DFT results

- orthorhombic NiPdCoMn (No. 25): revPBE net magnetic moment 1.6 μB per atom
- orthorhombic NiMnCl₄ (No. 65), +0.75% shear, axes [001] and [010]: DFT-PBE net magnetic moment 0.5 μB per atom
- tetragonal Pt₃Fe (No. 123), (001) biaxial strain, ε = +0.75%: DFT-PBEsol net magnetic moment 0.0 μB per atom [experimental value: unstrained Pt3Fe (disordered, Fm-3m): saturation moment per atom 1 μB (disordered by plastic deformation, 24.9 at.% Fe)]
- VTaO4 (R-3m): DFT-PBE net magnetic moment 0.3 μB per atom
- hexagonal Mn₂AsCl (No. 187): hybrid DFT (HSE06) net magnetic moment 0.0 μB per atom
- TiCl2 (P-3m1): DFT (LDA) (remark: doubtful) net magnetic moment 0.0 μB per atom
- Gd2O3 (P-4m2): DFT-PBE net magnetic moment 2.8 μB per atom
- tetragonal RuPtGeSi (No. 99): DFT-PBE net magnetic moment 0.1 μB per atom
- rhombohedral CrTlS₂ (No. 166): DFT-PBE (remark: not the ground state) net magnetic moment 0.0 μB per atom [experimental value: CrTlS2 (phase not stated): saturation moment per atom 0.497 μB (powder, 3 K)]
- trigonal MnCdTe₂ (No. 156), at a pressure of 1.5 GPa: hybrid DFT (HSE06) net magnetic moment 1.2 μB per atom
- Heusler Co₂FeGe: DFT-PBE net magnetic moment 1.4 μB per atom [experimental value: saturation moment per atom 1.525 μB (polycrystal, magnetometry)]
- tetragonal perovskite monostrontium ruthenate (No. 140): vdW-DF-cx net magnetic moment 0.3 μB per atom [experimental value: SrRuO3 (orthorhombic perovskite, Pnma): saturation moment per atom 0.28 μB]
- monoclinic GaFeMnAs (No. 4), (010) biaxial strain, ε = +2.25%: DFT-PBEsol net magnetic moment 0.8 μB per atom
- FeNaRb₂F₆ elpasolite: hybrid DFT (HSE06) net magnetic moment 0.5 μB per atom
- trigonal GaAgCo (No. 156), FM state: rSCAN net magnetic moment 0.5 μB per atom
- monoclinic FeNiKF₆ (No. 15): DFT (r2SCAN) net magnetic moment 0.0 μB per atom
- rhombohedral FeGaO₃ (gallium iron oxide) (No. 155): DFT-PBEsol (remark: not the ground state) net magnetic moment 1.0 μB per atom [experimental value: FeGaO3 (orthorhombic Pc2_1n, Pna21): saturation moment per atom 0.09 μB (ceramic, 5 K, vibrating sample magnetometry)]
- monoclinic V₆Li₃O₁₆ (No. 6): PBE+U net magnetic moment 0.0 μB per atom
- CsCl-type cobalt monosilicide: DFT (r2SCAN) net magnetic moment 0.5 μB per atom
- monoclinic Ir₂FeSr₆O₁₂ (No. 12): DFT (r2SCAN) net magnetic moment 0.4 μB per atom
- monoclinic TaVBa₄O₈ (No. 12): PBE+U net magnetic moment 0.1 μB per atom
- FeCu3 (P4/mmm), +1.2% biaxial strain in the (001) plane: DFT-PBEsol net magnetic moment 0.0 μB per atom
- tetragonal Ni₃Co₃Ru₂ (No. 115), at the lattice parameters of Fe₂Co₃Ni₃: DFT-PBEsol (remark: doubtful) net magnetic moment 0.5 μB per atom
- delafossite CrPdO₂: DFT-PBE (remark: not the ground state) net magnetic moment 0.7 μB per atom